{"compound": "titanium vanadium oxide (TiVO4)", "space_group": "Cmmm", "method": "DFT (PBE)", "net moment [μB/atom]": 0.17}
{"compound": "RuCo3Ni2", "space_group": "P3m1", "method": "DFT (PBEsol)", "net moment [μB/atom]": 0.94}
{"compound": "Fe2Co3ZnO8", "space_group": "Imm2", "method": "DFT (PBEsol)", "net moment [μB/atom]": 0.36}
{"compound": "Eu-Mg-Bi compound EuMg2Bi2", "space_group": "P-3m1", "lab value": "saturation moment per atom 1.36 μB (trigonal CaAl2Si2-type, single crystal, 2 K, SQUID magnetometry)", "method": "DFT (PBEsol)", "net moment [μB/atom]": 1.40}
{"compound": "Mn2SbPSe6", "space_group": "R3", "system": "isolated sheet, layer count 2", "method": "DFT (r2SCAN)", "net moment [μB/atom]": 0.80}
{"compound": "Pd-Ni compound PdNi2", "space_group": "Immm", "system": "(100) face, film thickness 5.3 Å", "method": "DFT (PBE)", "net moment [μB/atom]": 0.59}
{"compound": "vanadium chromium oxide (VCr2O6)", "space_group": "P42/mnm", "system": "(001) face, film thickness 12.8 Å", "method": "rSCAN", "net moment [μB/atom]": 0.56}
{"compound": "silver cerium yttrium selenide (Ag2CeYSe4)", "space_group": "C2/m", "method": "PBE0", "net moment [μB/atom]": 0.12}
{"compound": "iron cobalt boride (FeCoB2)", "space_group": "Pmn21", "method": "DFT (PBEsol)", "net moment [μB/atom]": 0.27}
{"compound": "Co-Pt compound CoPt", "system": "(11-20)-oriented film, approximately 8 Å thick, {110} in cubic notation, with iridium replacing the outermost cobalt", "method": "optB88-vdW", "net moment [μB/atom]": 0.82}
{"compound": "niobium manganese boride (NbMnB2)", "space_group": "Amm2", "method": "DFT (PBE)", "net moment [μB/atom]": 0.46}
{"compound": "rubidium lithium iron fluoride (Rb2LiFeF6)", "space_group": "P-3m1", "method": "DFT (PBEsol)", "net moment [μB/atom]": 0.50}
{"compound": "manganese platinum telluride (MnPtTe2)", "space_group": "P-3m1", "system": "(10-10) face, film thickness 3.7 Å", "method": "DFT (PBE)", "net moment [μB/atom]": 1.23}
{"compound": "Mn-Co-Pd compound MnCo2Pd", "space_group": "P4mm", "system": "(110) face, film thickness 5.8 Å", "method": "DFT (PBE)", "net moment [μB/atom]": 1.99}
{"compound": "RuFeCTe", "space_group": "Pmn21", "method": "DFT (PBE)", "net moment [μB/atom]": 0.41}
{"compound": "Co-Pd compound CoPd", "system": "(001)-oriented film, thickness ≈ 9 Å, indexed as {311} in the underlying cubic cell", "method": "DFT (LDA)", "net moment [μB/atom]": 1.11}
{"compound": "Co-Cu compound CoCu3", "space_group": "Pm-3m", "system": "(111) face, film thickness 6.1 Å", "method": "PW91", "net moment [μB/atom]": 0.32}
{"compound": "Tl2FeGeTe4", "space_group": "I-42m", "system": "(100) surface, 4.1 Å film", "method": "DFT (PBE)", "net moment [μB/atom]": 0.52}
{"compound": "europium cobalt silicide (EuCo2Si2)", "space_group": "I4/mmm", "system": "(101) face, film thickness 7.3 Å", "method": "DFT (PBE)", "net moment [μB/atom]": 1.40}
{"compound": "Pd-Ni compound PdNi4", "space_group": "R-3m", "system": "(10-11) face, film thickness 4.4 Å", "method": "DFT (PBEsol)", "net moment [μB/atom]": 0.67}
{"compound": "NiZn", "system": "(110) film, about 12 Å thick, with Mn for the outermost Zn", "method": "DFT (PBE)", "net moment [μB/atom]": 0.76}
{"compound": "NbMnP", "space_group": "Pnma", "method": "DFT (LDA)", "net moment [μB/atom]": 0.27}
{"compound": "CrGaS2Br2", "space_group": "Pmm2", "system": "isolated sheet, layer number N = 1", "method": "LDA+U", "net moment [μB/atom]": 0.50}
{"compound": "TiTaCo6", "space_group": "P4/mmm", "method": "DFT (PBE)", "net moment [μB/atom]": 0.54}